Computed values

Task: estimate the MACE-MPA-0 (machine-learned potential) result for antiperovskite Ca3NSb (+1.2% uniaxial strain along [001]).
Answer: volume 23.2 Å³ per atom
Experiment gives unstrained Ca3NSb (Pm-3m) a volume of 22.87 Å³/atom (diffraction).

Q: What does MACE-MPA-0 (machine-learned potential) give for LiZnN (F-43m)?
A: The volume is 9.8 Å³ per atom.
Experiment gives LiZnN (F-43m) a volume of 9.67 Å³/atom (diffraction).